First-principles data

Calculations on CoSnSi (F-43m) with PBEsol yield an atomic volume of 16 Å3/atom.

With GFN1-xTB (tight binding), we obtain for In2GaAsP2 (No. 119) an atomic volume of 25 Å3/atom.

With HSE06, we obtain for LuTi2Ga4 (I4/mmm) (+3.6% uniaxial strain along [001]) an atomic volume of 18 Å3/atom.

Calculations on Hf2ZrN (No. 65) with MACE-MPA-0 (machine-learned potential) yield an atomic volume of 18 Å3/atom.

In the lab, KLaO2 (R-3m) shows a volume of 18.49 Å³/atom (diffraction). Calculations on KLaO2 (R-3m) with LDA yield an atomic volume of 18 Å3/atom.

Calculations on Al5P3Sb2 (No. 119) with PBEsol yield an atomic volume of 24 Å3/atom.

Calculations on Cd4MgBeSe5Te (Cm) with PET-OMat-S (machine-learned potential) yield an atomic volume of 28 Å3/atom.

Calculations on W3SnS7Se (No. 156) with GFN1-xTB (tight binding) (remark: doubtful: it relaxed to a cell whose proportions differ from the given one's by over 8%) yield an atomic volume of 17 Å3/atom.